Simulation summary

Calculations on CuAl2-type iron digermanide (shear strain of +1.5% between the [110] and [001] directions) with AM05+SOC yield a net moment of 0.36 μB per atom.

Calculations on Ruddlesden-Popper Ba2ZrO4 [I4/mmm, No. 139] (shear strain of +3% between the [001] and [100] directions) with HSE06 yield a calculated band gap of 4.63 eV.

Experimentally, CO2 (Pa-3) has a volume of 14.82 Å³/atom (150 K, diffraction). With r2SCAN+D4, we obtain for carbon dioxide-III a volume of 14.0 Å³ per atom.

With rSCAN, we obtain for Mo2GaC MAX phase (uniaxial [0001] strain of -1.6%) a density of states within about 0.2 eV of the Fermi level of 0.548 states/eV per atom.

Calculations on Na2SiAsP [Ima2, No. 46] with HSE06 yield a calculated smallest direct gap of 1.864 eV and a hole mass (harmonic mean over directions) of 1.089 m_e.

With SevenNet-l3i5 (machine-learned potential), we obtain for TiAu6Ag [C2/m, No. 12] a lowest optical phonon at the zone centre (negative if imaginary) of 42.34 cm⁻¹.

With HSE06, we obtain for ScMnBr5 [C2/c, No. 15] an energy of formation of -1.65 eV per atom.

Calculations on MgSc2SiSe6 [R-3] with SevenNet-0 (machine-learned potential) yield a bulk modulus of 48 GPa.

Calculations on Zr3PbC [Cmcm, No. 63] ((010) biaxial strain, ε = +0.8%) with r2SCAN yield a longest distance from C to its first shell of neighbours of 2.359 Å and a strain normal to the (010) plane of -1.118 %.

Calculations on Ti4S2Se5Te [P3m1, No. 156] with r2SCAN+D3(BJ) yield a volume of 21.7 Å³ per atom.

With vdW-DF-C09, we obtain for MoPt3S8 [C2/m, No. 12] (remark: not the ground state) a density of states within about 0.4 eV of the Fermi level of 0.353 states/eV per atom, a spin polarisation near the Fermi level of 22.73 % and a largest spin moment on one atom of 1.267 μB.

In the lab, AgGaS2 (I-42d) shows a volume of 21.30 Å³/atom (diffraction). Calculations on chalcopyrite silver gallium sulfide [I-42d, No. 122] with SCAN yield a volume of 21.6 Å³ per atom.

With r2SCAN, we obtain for W2Mo2P5As3 [Cm, No. 8] (at a pressure of 6 GPa) a lattice constant a of 15.16 Å, a lattice constant b of 3.177 Å, a lattice constant c of 10.10 Å, a density of 8.585 g/cm³, a mean distance to the nearest neighbour of 2.310 Å and a shortest distance from As to its first shell of neighbours of 2.241 Å.

With PBEsol, we obtain for Zn6SSe2Te3 [Pmm2] a mean electron mass of 0.10 electron masses.

With r2SCAN, we obtain for Ti3Mo2Cu [P-3m1, No. 164] an energy of formation of -0.07 eV per atom.

When MnSi (P213) at ambient pressure is measured, the saturation moment per atom is 0.2 μB (magnetization measurement). With WC, we obtain for B20 manganese monosilicide (at a pressure of 15 GPa) a net moment of 0.39 μB per atom.

Calculations on CoGaB2O6 [R-3, No. 148] (alternating spin-up and spin-down (10-10) planes) with PBEsol yield a density of 4.998 g/cm³ and a mean distance to the nearest neighbour of 1.495 Å.

Calculations on ordered Al4.5In1.5N [P-3m1, No. 164] with HSE06 yield a volume of 17.5 Å³ per atom.

Calculations on ScCu [Pm-3m, No. 221] (lattice fixed to that of ScAg) with SCAN yield a density of states within about 0.2 eV of the Fermi level of 0.708 states/eV per atom and a mean Fermi velocity of 5.144 10⁵ m/s.

With HSE06, we obtain for TiAlTa2O8 [I-4, No. 82] (lattice fixed to that of YAlTa2O8) a largest spin moment on one atom of 0.875 μB.

Calculations on Ni3AgCu2Al2 [R3m, No. 160] with PBEsol yield a density of states within about 0.2 eV of the Fermi level of 0.524 states/eV per atom.

Calculations on Sc6In2ON [P4/mmm] with PBEsol yield an elastic constant C33 of 218.1 GPa, an elastic constant C44 of 81.76 GPa, a Poisson's ratio (Hill average) of 0.206, a longitudinal speed of sound in a polycrystal of 6.544 km/s, a transverse speed of sound in a polycrystal of 3.982 km/s and an elastic Debye temperature of 507.9 K.

With rVV10, we obtain for C2N2S3 [Pnma, No. 62] (lattice fixed to that of C2N2Se3) a lowest optical phonon at the zone centre (negative if imaginary) of 31.39 cm⁻¹.

Calculations on Ga4P2AsSb [P3m1, No. 156] ((0001) biaxial strain, ε = +3%) with N12 yield a volume of 23.6 Å³ per atom.